Computed values

[HSE06@PBE] tetragonal LaBi2O4Cl (P4/mmm): theoretical maximum gap around the Fermi energy = 2.199 eV, theoretical HOMO-LUMO energy gap ΔE_HL = 2.199 eV [lab value: LaBi2O4Cl (P21/c): band gap 2.79 eV (powder, optical absorption edge)]
[DFT-PBEsol] PdAu (R-3m), Pt substituting for Au, under +0.8% of biaxial strain in the (0001) plane ({111} on the underlying cubic axes), 1 in 16 (remark: doubtful): energy of substitution = 0.41 eV
[DFT (r2SCAN)] galena (PbS) (Fm-3m): arithmetic mean of the Voigt and Reuss shear moduli = 32.86 GPa, polycrystalline Young's modulus (Hill) = 83.39 GPa, elastic stiffness c11 = 143.3 GPa, elastic stiffness c12 = 18.57 GPa, elastic stiffness c44 = 20.76 GPa, Poisson's ratio (Voigt–Reuss–Hill average) = 0.269 [lab value: shear modulus 34.3 GPa (isotropic-solid value), Young's modulus 84 GPa (cubic, 293 K, polycrystal average from single-crystal data), C11 127 GPa (rock salt, 300 K), C12 28.9 GPa (galena, 298 K), C44 24.8 GPa (cubic), Poisson's ratio 0.27 (polycrystal, PECS sintered)]
[DFT-PBE] zinc-blende GaP (F-43m), (110) surface, 3.8 Å film: ionization potential = 5.65 eV [lab value: ionisation energy 6.01 eV ((110) face)]
[DFT-PBEsol] tetragonal CaLa3In4 (I4mm): cell volume per atom = 28.7 Å³/atom
[DFT-PBEsol] monoclinic In3AlGa2P3As3 (Cm), (010) surface, d_slab = 18.3 Å: conduction band minimum below the vacuum level = 4.10 eV
[DFT-PBE] MgZnF4 (Cmmm), neutral Zn-on-Mg antisite, 24-atom cell, from the pure elements (remark: doubtful: it includes the strain energy of another functional's geometry): defect formation energy = 3.84 eV
[HSE06@PBE] rock-salt NaBr (Fm-3m), (110) surface, d_slab = 12.6 Å: conduction band minimum below the vacuum level = 2.03 eV [lab value: NaBr (Fm-3m): electron affinity 0.4 eV (experimental parameter quoted from the review by Poole et al.)]
[DFT-PBE] hexagonal HfMoN2 (P-6m2), (11-20) surface, d_slab = 5.5 Å: average DOS within approximately ±0.2 eV of the Fermi level = 0.255 states/eV per atom
[DFT-PBEsol] Pb2SSe (R-3m), (11-20) surface, 8.5 Å film: mean nearest-neighbour distance = 2.758 angstrom, film thickness (nucleus to nucleus) = 6.298 angstrom, minimum distance between any two atoms = 2.723 angstrom
[DFT-PBEsol] Ta2ReRu (Fm-3m), (110) surface, 4.5 Å film (remark: doubtful: it includes the strain energy of another functional's geometry): E_surf = 2.74 J m⁻²
[DFT-PBEsol] hexagonal ZrN (P6_3/mmc), (10-10) surface, d_slab = 5.5 Å: mean nearest-neighbour distance = 2.189 angstrom, film thickness (nucleus to nucleus) = 3.927 angstrom, minimum distance between any two atoms = 2.167 angstrom
[MACE-MPA-0 (machine-learned potential)] MnVO4 (P21/c), (001) surface, 7.3 Å film: E_surf = 0.69 J m⁻²
[rev-vdW-DF2] monoclinic W3MoS6Se2 (Cm), point defect V_S^0 (site 5 of 6), 36-atom host supercell, chemical potentials taken from the elemental phases (remark: doubtful: it includes the strain energy of another functional's geometry): defect formation energy = 3.19 eV
[hybrid DFT (HSE06)] TlI, 2D form: ionization potential = 5.82 eV
[r²SCAN+rVV10] Cs2K2Ag2SbBi (Pm): electron effective mass m* = 0.22 m_e
[PET-MAD-S 1.6 (machine-learned potential)] orthorhombic AuPb2Sn2 (Aea2): bulk elastic modulus = 45 GPa
[DFT-PBEsol] trigonal BaCd2P2 (P-3m1), (11-20) surface, d_slab = 8.9 Å: conduction band minimum below the vacuum level = 3.15 eV
[DFT (LDA)] MnFeCo2 (P4mm), (110) surface, 5.1 Å film: theoretical VBM–CBM gap = 0.00 eV
[WC] orthorhombic Ga2AlNP2 (Imm2), (100) surface, d_slab = 7.3 Å (remark: doubtful: it includes the strain energy of another functional's geometry): E_surf = 0.90 J m⁻²
[MACE-MPA-0 (machine-learned potential)] monoclinic LiPbOI (C2/m): arithmetic mean of the Voigt and Reuss shear moduli = 6.88 GPa, polycrystalline Young's modulus (Hill) = 18.29 GPa, Poisson's ratio (Voigt–Reuss–Hill average) = 0.330, longitudinal sound velocity v_l (polycrystalline) = 2.220 km/s, isotropic aggregate V_S = 1.119 km/s, Debye temperature (elastic) = 124.5 K
[DFT-PBE] monoclinic WMoIn2As2 (C2/m), (100) surface, d_slab = 9.3 Å (remark: doubtful: it includes the strain energy of another functional's geometry): E_surf = 0.03 J m⁻²
[DFT-PBEsol] monoclinic Cu4InGa3O8 (P2/m), point defect Zn_Cu (site 1 of 2), site fraction 1/8: theoretical maximum gap around the Fermi energy = 0.308 eV, theoretical HOMO-LUMO energy gap ΔE_HL = 0.000 eV
[DFT-PBE] monoclinic MnSb4 (C2/m): cell volume per atom = 27.6 Å³/atom
[DFT-PBE] orthorhombic TiTaC (Imma), (110) surface, d_slab = 8.7 Å (remark: doubtful: it includes the strain energy of another functional's geometry): E_surf = 2.15 J m⁻²
[MACE-MPA-0 (machine-learned potential)] cubic Zr2HO3 (Pn-3m): cell volume per atom = 11.0 Å³/atom
[DFT-PBE] monoclinic Al6As3SbP2 (Cm), (010) surface, d_slab = 12.1 Å (remark: doubtful: it includes the strain energy of another functional's geometry): E_surf = 0.85 J m⁻²
[PET-OMat-S (machine-learned potential)] rammelsbergite (NiAs2), point defect Co_Ni, site fraction 1/8: energy of substitution = -0.05 eV
[DFT-PBE] ScAlO3 (R3c), (11-20) surface, 5.1 Å film: conduction band minimum below the vacuum level = 2.97 eV
[PBE+D3(BJ)] Hf3VSe8 (C2/m), sheet, 2 layers (remark: doubtful): workfunction = 5.25 eV
[PW91] WC-type TaN, (11-20) surface, d_slab = 7.3 Å (remark: doubtful: it includes the strain energy of another functional's geometry): E_surf = 3.08 J m⁻²
[DFT-PBEsol] monoclinic Cd5S2SeTe2 (Cm), point defect Li_i^0, 30 atoms per supercell (remark: doubtful: the moment doesn't fit the electron count, so bands are partly filled on this k-mesh): theoretical HOMO-LUMO energy gap ΔE_HL = 0.000 eV